Q: What does LDA give for SrN (C2/m) (remark: doubtful: it includes the strain energy of another functional's geometry)?
A: The ΔH_f is -1.06 eV/atom.

Q: What does GFN1-xTB (tight binding) give for Pb4SnSe3Te2 (R-3m)?
A: The atomic volume is 26.7 Å^3/atom.

Task: estimate the HSE06@PBE result for an isolated sheet of BiSb3SeTe5 (+4% uniaxial strain in its plane, at right angles to a shortest lattice vector, other dimensions held).
Answer: computed electronic band gap 0.92 eV

Task: estimate the M06-SX result for moschelite (HgI) (I4/mmm) (at 0.5 GPa).
Answer: computed electronic band gap 2.43 eV
Experiment gives HgI (I4/mmm) a band gap of 2.37 eV (at 300 K, by optical absorption, on a single crystal).